First-principles data

r²SCAN predicts that PdGe [P213] (at 5 GPa) (remark: without LO-TO splitting) has a highest phonon wavenumber at q = 0 (without LO–TO splitting) of 185 cm⁻¹.
rVV10 predicts that YCdNS [R-3m] (on the lattice of YZnNS) (remark: without LO-TO splitting) has a highest phonon wavenumber at q = 0 (without LO–TO splitting) of 349 cm⁻¹.
r²SCAN gives Nb2RuCo [P4/mmm] (remark: without LO-TO splitting) a highest phonon wavenumber at q = 0 (without LO–TO splitting) of 252 cm⁻¹.
r²SCAN predicts that TaNbAsP [Pmm2] ((001) plane strained biaxially by -3%, remaining dimensions unchanged) (remark: without LO-TO splitting) has a highest phonon wavenumber at q = 0 (without LO–TO splitting) of 412 cm⁻¹.
r²SCAN gives AgCNS [Pnnm] (+1.5% biaxial strain in the (001) plane) (remark: without LO-TO splitting) a highest phonon wavenumber at q = 0 (without LO–TO splitting) of 2177 cm⁻¹. Experiment gives unstrained AgCNS (C2/c) a highest zone-centre phonon of 2150 cm⁻¹ (powder, Raman).
r²SCAN gives Ag2Au2SnPbO4 [C2] (ε_biax = +0.5% in the (001) plane) (remark: without LO-TO splitting) a highest phonon wavenumber at q = 0 (without LO–TO splitting) of 552 cm⁻¹.
PET-OMat-S (machine-learned potential) gives YFeO3 [R-3c] (remark: without LO-TO splitting) a highest phonon wavenumber at q = 0 (without LO–TO splitting) of 634 cm⁻¹.
GGA-PBEsol gives Ta3Au [Cmmm] (remark: without LO-TO splitting) a highest phonon wavenumber at q = 0 (without LO–TO splitting) of 171 cm⁻¹.
r²SCAN predicts that MgLiVO4 [Cmcm] (pressure: 2.5 GPa) (remark: without LO-TO splitting) has a highest phonon wavenumber at q = 0 (without LO–TO splitting) of 928 cm⁻¹.
HISS predicts that alpha-Pt2Si (shear strain of +3.6% between the [110] and [001] directions) (remark: without LO-TO splitting) has a highest phonon wavenumber at q = 0 (without LO–TO splitting) of 356 cm⁻¹.
PET-OMAD-S (machine-learned potential) predicts that CsLi2TeI [I4mm] (remark: without LO-TO splitting) has a highest phonon wavenumber at q = 0 (without LO–TO splitting) of 345 cm⁻¹.
GGA-PBEsol predicts that KLiBe2Bi2 [P-3m1] (remark: without LO-TO splitting) has a highest phonon wavenumber at q = 0 (without LO–TO splitting) of 425 cm⁻¹.
SevenNet-l3i5 (machine-learned potential) gives Cd5S3Se2 [I-4m2] (-2% uniaxial strain along [001]) (remark: without LO-TO splitting) a highest phonon wavenumber at q = 0 (without LO–TO splitting) of 256 cm⁻¹.
GGA-PBEsol gives TiCu5Sb [P4/mmm] (remark: without LO-TO splitting) a highest phonon wavenumber at q = 0 (without LO–TO splitting) of 270 cm⁻¹.
GGA-PBEsol gives InAl3Sb2P2 [P3m1] (+1.5% [1-100] uniaxial strain) (remark: without LO-TO splitting) a highest phonon wavenumber at q = 0 (without LO–TO splitting) of 419 cm⁻¹.
PET-OMat-S (machine-learned potential) gives HfTa3Nb4 [P4/mmm] (remark: without LO-TO splitting) a highest phonon wavenumber at q = 0 (without LO–TO splitting) of 178 cm⁻¹.